Computed values

At the PET-OMat-S (machine-learned potential) level, MnAsTe<sub>2</sub> (P-3m1) (3/3 SL) shows a formation energy per atom of 0.02 eV/atom.
In the lab, AgGaS2 (I-42d) shows a formation enthalpy of -302.8 kJ/mol (298 K, EMF). At the TPSS level, AgGaS<sub>2</sub> (AGS) (P-4m2) shows a formation energy per atom of -0.45 eV/atom.
According to vdW-DF-cx, BiSc<sub>2</sub>Sb (P3m1) (2/2 SL) (remark: doubtful: it includes the strain energy of another functional's geometry) has a formation energy per atom of -0.87 eV/atom.
According to GGA-PBEsol, In<sub>4</sub>Ir (Fmmm) has a formation energy per atom of -0.05 eV/atom.
At the r²SCAN level, CaMg2Sb2 (I4/mmm) shows a formation energy per atom of -0.67 eV/atom.
At the r2SCAN+rVV10 level, GaAlTa<sub>2</sub>Nb<sub>2</sub> (P-3m1) (2/2 SL) (remark: doubtful: it includes the strain energy of another functional's geometry) shows a formation energy per atom of -0.22 eV/atom.
According to r²SCAN, ordered Hf<sub>0.5</sub>Ti<sub>0.5</sub>Ag (P2<sub>1</sub>/m) (2/2 SL) has a formation energy per atom of -0.05 eV/atom.
In experiments on SnV3 (Pm-3n), the formation enthalpy is -66.9 kJ/mol (cubic, 298 K). According to rVV10, A15 SnV<sub>3</sub> (remark: doubtful: it includes the strain energy of another functional's geometry) has a formation energy per atom of 0.00 eV/atom.
At the r²SCAN level, AlInB4 (Pmma) (2 + 2 superlattice) shows a formation energy per atom of 0.35 eV/atom.
At the HSE level, Rh<sub>3</sub>V (Pm-3m) (remark: doubtful: it includes the strain energy of another functional's geometry) shows a formation energy per atom of -0.50 eV/atom.
At the r²SCAN level, Hf<sub>2</sub>As (I4/mmm) shows a formation energy per atom of -0.79 eV/atom.
According to MS2, CuLiBaO<sub>2</sub> (Imma) (1/1 SL) (remark: doubtful: it includes the strain energy of another functional's geometry) has a formation energy per atom of -1.74 eV/atom.
At the r²SCAN level, PtTi<sub>3</sub> (Pm-3m) shows a formation energy per atom of -0.54 eV/atom.
In experiments on Pd3Ti (P63/mmc), the formation enthalpy is -0.674 eV per atom. According to PET-OMAD-S (machine-learned potential), L12 Pd<sub>3</sub>Ti has a formation energy per atom of -0.68 eV/atom.
According to r²SCAN, MnCaSbH (P4/nmm) (remark: not the ground state; doubtful: it includes the strain energy of another functional's geometry) has a formation energy per atom of -0.50 eV/atom.
At the r²SCAN level, AgNb (Cmme) shows a formation energy per atom of 0.09 eV/atom.
According to GGA-PBEsol, CoSmGe (P4/nmm) has a formation energy per atom of -0.59 eV/atom.
According to PET-OMat-S (machine-learned potential), Ti2Co4IrPt (P4/mmm) (1 + 1 superlattice) has a formation energy per atom of -0.48 eV/atom.
At the WC level, A15 PdTi<sub>3</sub> (remark: doubtful: it includes the strain energy of another functional's geometry) shows a formation energy per atom of -0.37 eV/atom.
According to r2SCAN+rVV10, cubic antiperovskite SnCa<sub>3</sub>O (remark: doubtful: it includes the strain energy of another functional's geometry) has a formation energy per atom of -1.84 eV/atom.
According to GGA-PBEsol, Sn<sub>2</sub>In<sub>2</sub>Ir (Aea2) (1/1 SL) has a formation energy per atom of -0.15 eV/atom.
At the vdW-DF-cx level, SrPt2GeSi (P4/nmm) (remark: doubtful: it includes the strain energy of another functional's geometry) shows a formation energy per atom of -0.88 eV/atom.
According to HSE, A15 PtMo<sub>3</sub> (remark: doubtful: it includes the strain energy of another functional's geometry) has a formation energy per atom of -0.06 eV/atom.
According to r²SCAN, Ag<sub>2</sub>Sb<sub>2</sub>TeSe (P2<sub>1</sub>/c) (2/2 SL) has a formation energy per atom of -0.09 eV/atom.
According to MS-PBEl, Hf2RuRh (P4/mmm) (1 + 1 superlattice) (remark: doubtful: it includes the strain energy of another functional's geometry) has a formation energy per atom of -0.87 eV/atom.
According to HSE, CuAg (Cmmm) (remark: doubtful: it includes the strain energy of another functional's geometry) has a formation energy per atom of 0.08 eV/atom.
According to SevenNet-l3i5 (machine-learned potential), InCuPt<sub>2</sub> (I4/mmm) has a formation energy per atom of -0.40 eV/atom.
According to vdW-DF-cx, Al<sub>3</sub>Ni<sub>2</sub>CoPt<sub>2</sub> (R3m) (remark: doubtful: it includes the strain energy of another functional's geometry) has a formation energy per atom of -0.61 eV/atom.
According to PET-OMAD-S (machine-learned potential), AuAgV (Cm) (1/1 SL) has a formation energy per atom of 0.14 eV/atom.
According to MS-PBEl, CuKC<sub>2</sub> (P4<sub>2</sub>/mmc) has a formation energy per atom of 0.26 eV/atom.
According to r²SCAN, AgCuNb<sub>10</sub> (Cmmm) (1/1 SL) has a formation energy per atom of 0.10 eV/atom.
According to PET-MAD-S 1.6 (machine-learned potential), ZrTiGe4 (Amm2) has a formation energy per atom of -0.51 eV/atom.